Simulation summary

Crystal; Space group; measured; Theory; Remark; Average volume per atom [Å³ per atom]
Sn4PbSeTe4; I4/mmm, No. 139; -; SevenNet-0 (machine-learned potential); -; 32
hollandite-type MnO2; -; volume = 11.43 Å³/atom (diffraction); HSE06; not the ground state; 11
Fe5Sb2As2; Imm2, No. 44; -; PET-OMat-S (machine-learned potential); -; 15
AlGeP; P3m1, No. 156; -; r2SCAN; -; 21
SnZn2HgS4; P-42m; -; PBEsol; -; 24
AlZr5HfSb2; Amm2, No. 38; -; PBEsol; -; 21
Al3InAs3Sb; Cm, No. 8; -; PBEsol; -; 26
GaAl2P3; P31m; -; HSE06; -; 20
Ti2PdN; P63/mmc; -; PBEsol; -; 12
Sb2Bi2Se3Te3; Cm, No. 8; -; PET-OMAD-S+D3(BJ) (machine-learned potential); -; 28
BiIn2NiPd; P3m1, No. 156; -; MACE-MPA-0 (machine-learned potential); -; 21
Y3PSb2; I4/mmm, No. 139; -; PBEsol; -; 26
Mn2WSi; Fm-3m, No. 225; -; PBEsol; -; 12
Zn2MgO3; C222_1, No. 20; -; r2SCAN; -; 12
AuBa4PTeS; Pm, No. 6; -; PBEsol; -; 36
ilmenite-type ZnGeO3; -; -; PBEsol; -; 10